double perovskite La2MgSnO6: theory against experiment

Highest zone-center phonon (calculated without LO-TO splitting)
- calculated, DFT-r2SCAN: 655 cm⁻¹
- experiment: 668.6 cm⁻¹ (powder, Raman)

Static dielectric constant
- calculated, DFT-r2SCAN: 21.6
- experiment: 19.7 (powder, Hakki-Coleman microwave resonator)